First-principles data

[HSE06@PBE] LaZrNO2 (Pmma): computed E_g (direct) = 2.547 eV; vs experiment: LaZrNO2 (Pnma): band gap = 2.8 eV
[DFT (LDA)] rhombohedral InGa3Al4N8 (R3m): computed E_g (direct) = 1.426 eV
[mBEEF] Cu2ZnSnS4 (P-42c): computed E_g (direct) = 0.508 eV
[HISS+SOC] rhombohedral AlGa4NP4 (R3m), in the AlGa4NAs4 lattice: computed E_g (direct) = 1.034 eV
[DFT-HSE06] monoclinic germanium(IV) oxide (GeO2) (C2/m), uniaxially strained by +1% along [001]: computed E_g (direct) = 5.577 eV, strain energy E_s = 0.186 meV/atom, uniaxial tensile stress (negative in compression) = 0.257 GPa; vs experiment: unstrained GeO2 (rutile, P42/mnm): band gap = 4.68 eV
[DD-RSH-CAM] tetragonal CdTiN2 (I-42d), in the ZnTiN2 lattice: computed E_g (direct) = 4.153 eV
[GW (G0W0 from HSE06)] tetragonal Cs2BaSrTe2F2 (P4mm), pressure: 3 GPa: computed E_g (direct) = 2.642 eV
[rev-vdW-DF2] monoclinic C6H5ClN2O2 (Pc): computed E_g (direct) = 1.632 eV
[DFT-HSE06] orthorhombic In3AlSbP2As (Ima2), under biaxial strain of -1% in the (001) plane: computed E_g (direct) = 0.733 eV, strain energy E_s = 1.572 meV/atom, direction-averaged in-plane stress σ_ip (positive for tension) = -0.970 GPa
[evGW0@r2SCAN] tetragonal digallium pentatelluride (Ga2Te5) (I4/m), +3% [100] uniaxial strain, lateral dimensions fixed: computed E_g (direct) = 1.975 eV; vs experiment: Ga2Te5 (I4/m): smallest direct gap = 1.36 eV (film, optical absorption corrected for scattering)
[DFT-r2SCAN] rhombohedral ZrTa3O6 (R-3): computed E_g (direct) = 1.504 eV
[DD-RSH-CAM] monoclinic Ba2Cu2Cd2S5 (C2/m): computed E_g (direct) = 2.719 eV; vs experiment: band gap = 2.21 eV (UV-vis diffuse reflectance)
[DFT-HSE06] orthorhombic ordered Hf0.5Ti0.5O2 (Pmmn): computed E_g (direct) = 3.722 eV
[DFT-HSE06] orthorhombic BeHg4Se3S2 (Imm2), pressure: 2 GPa: computed E_g (direct) = 0.402 eV
[HSE06+D3(BJ)] trigonal HfPt2S6 (P-31m): computed E_g (direct) = 2.108 eV
[HSE06+D3(BJ)] monoclinic Pd2SnS6 (C2/m), in the Pd2GeS6 lattice: computed E_g (direct) = 1.511 eV, 50th-percentile optical transition energy = 3.130 eV
[DFT-r2SCAN] orthorhombic B4BiAsSb2 (Amm2), under biaxial strain of +1.6% in the (001) plane: computed E_g (direct) = 0.399 eV
[DFT-HSE06] trigonal Hf2Zr2SSe7 (P3m1): computed E_g (direct) = 1.865 eV
[DFT-HSE06] keatite (silicon(IV) oxide), +3.6% [001]/[110] shear strain: computed E_g (direct) = 7.493 eV; vs experiment: unstrained SiO2 (P42/mnm): optical gap = 8.75 eV (single crystal, 290 K, optical absorption threshold)
[SCAN0] cubic perovskite sodium metaniobate, pressure: 8 GPa: computed E_g (direct) = 5.053 eV; vs experiment: NaNbO3 (Pbcm) at ambient pressure: smallest direct gap = 4.45 eV (295 K, spectroscopic ellipsometry)
[DFT-HSE06] trigonal Pb5SnSe6 (P-3m1), +3% [0001] uniaxial strain, lateral dimensions fixed: computed E_g (direct) = 0.680 eV, strain energy E_s = 6.138 meV/atom, uniaxial tensile stress (negative in compression) = 2.256 GPa
[RS-DDH+SOC] triclinic C4H6O2Te2 (P-1): computed E_g (direct) = 2.530 eV
[GW (G0W0 from r2SCAN)] orthorhombic phosphorus(III) fluoride (PF3) (Ama2): computed E_g (direct) = 10.56 eV, 50th-percentile optical transition energy = 17.41 eV
[DFT-HSE06] triclinic Ba2Sb3AsP2 (P1): computed E_g (direct) = 1.042 eV